DFT results

With DFT-LDA, we obtain for TiInSi [Cmcm] (remark: doubtful: it includes the strain energy of another functional's geometry) a formation energy per atom of -0.32 eV atom⁻¹.
Calculations on monoclinic CsRbThPbS4 [#10] with r²SCAN yield a total (electronic + ionic) dielectric constant of 19.0.
With GGA-PBEsol, we obtain for cubic TaIrCu4 [#216] a minimum optical phonon frequency ω_min at the Γ point (imaginary modes negative) of 96.55 cm-1.
With GGA-PBEsol, we obtain for rhombohedral LuNaSSe [#166] an elastic tensor component C13 of 36.96 GPa, an elastic tensor component C33 of 66.83 GPa, an elastic tensor component C44 of 29.22 GPa, a Poisson's ratio (Voigt–Reuss–Hill average) of 0.397, a longitudinal wave speed cL in a polycrystal of 3.438 km/s and an isotropic aggregate VS of 1.419 km/s.
With HSE06+D3(BJ), we obtain for trigonal In2Ga6Se7S [#156] ((0001)-plane biaxial strain: +1%, cell clamped out of plane) a theoretical bandgap energy of 1.36 eV.
With MACE-MPA-0 (machine-learned potential), we obtain for tetragonal La2Zn2AsSbO2 [#99] a minimum optical phonon frequency ω_min at the Γ point (imaginary modes negative) of 50.15 cm-1.
With GGA-PBEsol, we obtain for monoclinic K3RbGe2As4 [#8] (remark: without LO-TO splitting) an ω_max(Γ) of 269 cm-1.
With optB88-vdW, we obtain for trigonal Ga3Al3TeSe2S3 [#157] a volume of 24.7 Å^3/atom.
Calculations on rhombohedral ZnSb2Se [#160] with rVV10 yield a compression modulus of 33 GPa.
Calculations on HgO [P3221] with r2SCAN+D3(BJ) (remark: doubtful: two programs disagree under rev-vdW-DF2) yield a theoretical bandgap energy of 1.40 eV. As measured, HgO (Pnma) has a band gap of 2.2 eV (at an unstated temperature).
Calculations on rhombohedral RhPtO2 [#166] with PBEsol+DMFT yield a maximum dynamically screened moment of a d shell in the paramagnetic state of 0.017 μ_B, a largest instantaneous d-shell magnetic moment of 1.029 μ_B and a quasiparticle mass renormalization of 1.002.
With HSE, we obtain for monoclinic MnFe5 [#10] a DOS near EF (about ±0.4 eV) of 0.410 states/eV per atom, a spin polarization near EF of -42.68 % and a maximum site-projected spin moment of 3.937 μ_B.
With vdW-DF-C09, we obtain for InTe [Fmm2] a formation energy per atom of -0.27 eV atom⁻¹. As measured, InTe (I4/mcm) has a formation enthalpy of -17.2 kcal/mol (298 K).
Calculations on InNiF6 [R-3] with r²SCAN yield a minimum optical phonon frequency ω_min at the Γ point (imaginary modes negative) of 138.2 cm-1.
Calculations on orthorhombic Hf3N2O3 [#63] with HSE yield a theoretical direct band gap of 4.736 eV.
Calculations on trigonal MgHg5S2Te4 [#156] with r²SCAN (remark: without LO-TO splitting) yield an ω_max(Γ) of 271 cm-1.
With GGA-PBEsol, we obtain for tetragonal EuAgSn3 [#107] a DOS near EF (about ±0.2 eV) of 0.423 states/eV per atom, a spin polarization near EF of 33.89 % and a maximum site-projected spin moment of 6.945 μ_B.
Calculations on cubic PtAg3 [#221] with rSCAN yield a DOS near EF (about ±0.2 eV) of 0.295 states/eV per atom and a Fermi velocity averaged over the Fermi surface of 9.680 10⁵ m/s.
With HSE06+D3(BJ), we obtain for InGaTe3 [Cmc21] (+3% uniaxial strain along [100]) a minimum optical phonon frequency ω_min at the Γ point (imaginary modes negative) of 28.70 cm-1.
With r²SCAN, we obtain for hexagonal SrIn2Ag3 [#191] a ρ(300 K) of 30.2 μΩ cm.
Calculations on LiZrRuSb [F-43m] with TASK yield a directional harmonic mean hole mass ⟨1/mh*⟩⁻¹ of 0.617 m_e.
Calculations on monoclinic Na2TlInBr4 [#10] (+3% [100] uniaxial strain, lateral dimensions fixed) with HSE06+BSE yield a BSE refractive index at 589 nm of 2.289.
Calculations on monoclinic MgCd5S4Se2 [#8] with r²SCAN yield a minimum optical phonon frequency ω_min at the Γ point (imaginary modes negative) of 37.60 cm-1, an average electronic part of the relative permittivity of 5.337 and a direction-averaged n(0) of 2.310.
With r²SCAN, we obtain for orthorhombic Zr2Co2Ag [#71] (under biaxial strain of -1.5% in the (001) plane) a minimum optical phonon frequency ω_min at the Γ point (imaginary modes negative) of 109.3 cm-1.